orthorhombic TiVGaAl [Pmmm] by DFT-r2SCAN (remark: without LO-TO splitting) => highest zone-center phonon 347 cm-1
Al4N2PAs [I-42m] by SevenNet-l3i5 (machine-learned potential) => volume 15.2 Å³/atom
SrNiAgGa [R3m] by DFT-r2SCAN => formation energy -0.26 eV/atom
Sc2ZrGa [P4/mmm] by DFT-r2SCAN => resistivity times mean free path, ρλ (along c) 24.93 10⁻¹⁶ Ω m²
tetragonal CuPS₃ [P4₂/mnm] by r2SCAN+D4 => volume 20.4 Å³/atom
hexagonal GaAs [P6₃/mmc] by DFT-PBEsol => volume 18.8 Å³/atom [lab value: GaAs (F-43m): volume = 22.59 Å³/atom (diffraction)]
orthorhombic Ta₂MoSi [Ama2] by DFT-HSE06 (remark: doubtful: the average over energy may be far from the value at the Fermi level itself, and can even change the other way) => density of states within about 0.2 eV of the Fermi level 0.307 states/eV per atom
monoclinic Cu₂CdSnSSe₃ [Cm] by DFT-r2SCAN (remark: without LO-TO splitting) => highest zone-center phonon 309 cm-1